DFT results

antifluorite Li2O, Pb incorporated on the Li sublattice (Pb_Li), on 1 of 16 sublattice sites by PET-OMat-S (machine-learned potential) => substitution energy 6.5 eV
trigonal ordered In0.5Ga0.5Se [P-3m1], two-dimensional structure, number of layers: 1 by MACE-MPA-0+D3(BJ) (machine-learned potential) => formation energy -0.5 eV/atom
Ag2Se [P212121], (100) surface, 9.0 Å film by CHGNet 0.3.0+D3(BJ) (machine-learned potential) => surface energy 0.6 J/m2
hexagonal HfTe2 [P63mc], two-dimensional structure, 2L by PBE+D3(BJ) => work function 4.7 eV
(0 0 1) rock-salt CZr surface [Fm-3m], 4.7 Å thick layer by DFT-PBEsol (remark: doubtful) => work function 3.1 eV; vs lab value: CZr (Fm-3m): work function = 3.8 eV
CdCl2-type NiCl2 [R-3m], sheet, 3 layers by rev-vdW-DF2 => ionization energy 6.6 eV
tetragonal ordered Hf0.5Zr0.5Se2 [I-4m2], neutral Zr vacancy (V_Zr), 30-atom supercell by DFT-PBEsol => mean outward shift of the defect site's first shell of neighbours 0.004 Å, largest shift of a host atom 0.162 Å
PdNiBi2 [P-3m1], (11-20) surface, 4.3 Å film by DFT-PBE => density of states within about 0.2 eV of the Fermi level 0.564 states/eV per atom
tetragonal ordered Ga0.5Al0.5P [P-4m2], neutral antisite Al on the Ga sublattice (Al_Ga), 32-site supercell, all Δμ = 0 relative to the elemental phases by SevenNet-l3i5+D3(BJ) (machine-learned potential) => formation energy -0.4 eV
(11-20) trigonal GeN2Zn surface [P3m1], 4.8 Å thick layer by DFT-PBEsol => electron affinity 5.2 eV
(0 0 1) rock-salt SeSn surface, 8.9 Å thick layer by DFT-PBEsol => electron affinity 3.9 eV; vs lab value: SeSn (orthorhombic (GeS-type, Pnma)): electron affinity = 4.03 eV ((100) face, photoemission plus optical absorption)
orthorhombic MoReS4 [Pmma], two-dimensional structure, number of layers: 1 by optB88-vdW => formation energy -0.7 eV/atom
Si2Ta, (001)-oriented slab, ~8 Å thick, outermost Si replaced by Al by MS2 => work function 3.1 eV
(0 1 0) monoclinic Al2GeO7Si surface [Cm], 3.9 Å thick layer by PBE+D3(BJ) => electron affinity 4.5 eV
TaW2Mo2 [Fmm2], (010) surface, 9.1 Å film by DFT-PBE => surface energy 2.9 J/m2
alpha-GeSe [Pnma], two-dimensional structure, 3L by HSE06@PBE => computed smallest direct gap 1.362 eV; vs lab value: GeSe (Pnma): smallest direct gap = 1.52 eV (nanostructure, 4 layers, diffuse reflectance)
(0001) rhombohedral AsB6 surface [R-3m], 7.9 Å thick layer by DFT-PBE => computed band gap 1.3 eV; vs lab value: bulk AsB6 (R-3m): band gap = 3.47 eV (0 K, photoluminescence at 8-294 K)
Cd3SeTe2 [Imm2], (010) surface, 6.7 Å film by DFT-PBEsol => electron affinity 3.9 eV
cubic ordered AlSb0.75As0.25 [P-43m] by HSE06@PBE => computed widest gap near the Fermi level 1.405 eV, computed gap between filled and empty levels 1.405 eV
CoNi2Si6 [P-3m1], (11-20) surface, 5.6 Å film by DFT-PBE (remark: doubtful) => density of states within about 0.2 eV of the Fermi level 0.483 states/eV per atom
PbCdTe2 [R-3m] by PET-OMAD-S (machine-learned potential) => volume 30 Å³/atom
Mg2GeSiN4 [I-4], neutral Si vacancy, 40-atom cell, from the pure elements by DFT (LDA) (remark: doubtful: it includes the strain energy of another functional's geometry) => formation energy 12.5 eV
cerussite (CO3Pb) [Pnma], (0 1 0) face, 7.9 Å thick layer by SCAN => ionization energy 7.2 eV
ordered Sn0.25Ge0.25Si0.5CrSe3, two-dimensional structure by DFT-HSE06 => net magnetic moment 0.6 μB/atom
hexagonal BiCu [P63/mmc], neutral antisite Bi on the Cu sublattice (Bi_Cu), Bi-rich environment, 32 atoms per supercell by DFT-r2SCAN => formation energy 1.8 eV
monoclinic Nb2PdS6 [C2/m], two-dimensional structure, number of layers: 1 by DFT-r2SCAN => density of states within about 0.2 eV of the Fermi level 0.165 states/eV per atom
hexagonal HfN2W [P-6m2], O incorporated on the N sublattice (O_N), on 1 of 18 sublattice sites by DFT-PBE => substitution energy -0.4 eV
orthorhombic Al2InP3 [Imm2] by DFT-r2SCAN => volume 22 Å³/atom
tetragonal ordered Ta0.5Nb0.5S4 [P422] by optB88-vdW (remark: doubtful) => density of states within about 0.4 eV of the Fermi level 0.242 states/eV per atom
(10-10) hexagonal HfSi surface [P63/mmc], 13.0 Å thick layer by DFT-PBEsol => work function 4.5 eV
skippenite (Bi2Se2Te) [R-3m], sheet, 2 layers by PBE+D3(BJ) => ionization energy 5.5 eV
(0 0 1) tetragonal Cu2S surface, 5.2 Å thick layer by PBEsol+D3(BJ) => ionization energy 4.7 eV